DFT results

BaLaGe2 [Cmcm] | r²SCAN | volume per atom: 30.3 Å³/atom
Y4Co4Ga [C2/m] | HSE03 (remark: doubtful: it relaxed to a cell whose proportions differ from the given one's by over 8%) | volume per atom: 18.8 Å³/atom
ordered Ga0.5Al0.5BAs2 [Imm2] | r²SCAN | volume per atom: 18.3 Å³/atom
ordered Mg0.5Hg0.5GeP2 [I-4], uniaxial strain ε = +1.2% along [001] | HSE06 | volume per atom: 22.2 Å³/atom
C6FI2N3O6 [C2] | rVV10 | volume per atom: 15.9 Å³/atom
HfZr3SiC2 [Cmcm] | HSE06 | volume per atom: 15.9 Å³/atom
AgCdAlTe3 [Cm] | PET-MAD-S 1.6 (machine-learned potential) | volume per atom: 32.2 Å³/atom
pyrite PtN2, uniaxial strain ε = +1% along [001] | r²SCAN | volume per atom: 9.4 Å³/atom
Sr4Te3 [R-3m], -2.4% uniaxial strain along [1-100] | r²SCAN+D3(BJ)-ATM | volume per atom: 40.3 Å³/atom
HfZrTiN3 [P2/m] | r²SCAN | volume per atom: 11.1 Å³/atom
KRhSe2 [R-3m], uniaxial strain ε = -2% along [0001] | HSE06 | volume per atom: 22.5 Å³/atom
TiIr2 [Fd-3m] | r²SCAN | volume per atom: 15.7 Å³/atom
LiPt3 [Pm-3m] | PBEsol | volume per atom: 14.0 Å³/atom
AgZn2GaO4 [C2] | PBEsol (remark: doubtful: it relaxed to a cell whose proportions differ from the given one's by over 8%) | volume per atom: 12.6 Å³/atom
Sc2ZrIn [P4/mmm] | HSE12s | volume per atom: 23.4 Å³/atom
Ta3Cr2Mo4 [P-3m1], uniaxial strain ε = +1.5% along [1-100] | PBEsol | volume per atom: 15.2 Å³/atom
BaCaSbBr [R-3m] | SevenNet-0 (machine-learned potential) | volume per atom: 39.3 Å³/atom
Ba2OTe [P4/nmm] | optB86b-vdW | volume per atom: 31.5 Å³/atom; vs experiment: volume = 31.49 Å³/atom (200 K, diffraction)
URu3B2 [P6/mmm] | PBEsol | volume per atom: 12.6 Å³/atom; vs experiment: volume = 12.81 Å³/atom (diffraction)
TiCo4Cu3 [I4/mmm], at 9 GPa | PBEsol | volume per atom: 10.8 Å³/atom
CoNiIn2 [P3m1] | PBEsol | volume per atom: 16.7 Å³/atom
C7H7ClO4 [P-1], at 1 gigapascals | HSE06+D3(BJ) (remark: doubtful: the cell isn't fully relaxed) | volume per atom: 9.6 Å³/atom; vs experiment: C7H7ClO4 (P-1) at ambient pressure: volume = 10.36 Å³/atom (120 K, diffraction)
MgTaCo4Ga2 [P4/mmm], uniaxial strain ε = +0.75% along [110] | PBEsol | volume per atom: 12.3 Å³/atom
Al8Ge [I4/mmm] | PBEsol+D3(BJ) | volume per atom: 15.8 Å³/atom
C8H6N2O2Te4 [P-1], +2% biaxial strain parallel to (010) | r²SCAN+D3(BJ) | volume per atom: 15.0 Å³/atom
AgSbS2 [Pnma], +1% biaxial strain in the (010) plane | HSE06 | volume per atom: 24.3 Å³/atom; vs experiment: unstrained AgSbS2 (C2/c): volume = 23.17 Å³/atom (diffraction)
Sr2CaLaNi8 [R3m], at 8 gigapascals | r²SCAN | volume per atom: 15.0 Å³/atom
Hf2AlN [R3m] | PBEsol | volume per atom: 15.4 Å³/atom
TaN [P-62m], uniaxial strain ε = +2% along [1-100] | PBEsol | volume per atom: 11.4 Å³/atom; vs experiment: unstrained TaN (P-62m): volume = 11.34 Å³/atom (diffraction)
Ti2Pt3S4Se6 [P3m1], at 2 gigapascals | rev-vdW-DF2 | volume per atom: 19.6 Å³/atom
NaLaTi2O6 [P4/mmm], at 10 gigapascals | SevenNet-0 (machine-learned potential) | volume per atom: 11.4 Å³/atom
Ta2Mo3 [C2/m] | MACE-MPA-0 (machine-learned potential) | volume per atom: 16.7 Å³/atom